| crystal | symmetry | case | functional | ΔHf [eV per atom] | measured |
|---|---|---|---|---|---|
| LiMgGe3N5 | Cc | no spin | r2SCAN | -0.53 | - |
| AuGeSe3 | P-1 | - | r2SCAN+rVV10 | -0.11 | - |
| tetragonal CuCdO2 | No. 123 | - | r2SCAN+U | -0.94 | - |
| cubic Cs2NiF6 | No. 225 | - | HSE06 | -2.36 | - |
| Mg2HfRh3 | P-3m1 | - | r2SCAN | -0.81 | - |
| hexagonal V5S6 | No. 182 | - | r2SCAN | -1.19 | - |
| monoclinic GdIn2O4 | No. 11 | - | r2SCAN | -2.38 | - |
| trigonal AuInMoS4 | No. 147 | - | r2SCAN+rVV10 | -0.62 | - |
| triclinic SnMo3SiN5 | No. 2 | - | r2SCAN+rVV10 | -0.69 | - |
| zinc-blende CdS | - | - | r2SCAN | -0.81 | formation enthalpy -147.6 kJ/mol (powder, 298 K, oxide melt drop solution calorimetry) |
| monoclinic KBa2RuNb2O9 | No. 10 | - | r2SCAN | -2.70 | - |
| hexagonal CuIrO2 | No. 187 | - | r2SCAN | -0.51 | - |
| orthorhombic Fe3CoAl4 | No. 65 | - | r2SCAN | -0.28 | - |
| Ni3AlSn | P2/m | - | r2SCAN | -0.38 | - |
| tetragonal TiV2Mn4Ga | No. 139 | - | r2SCAN | -0.24 | - |
| orthorhombic HfAsSe | No. 71 | - | r2SCAN+D4 | -1.21 | - |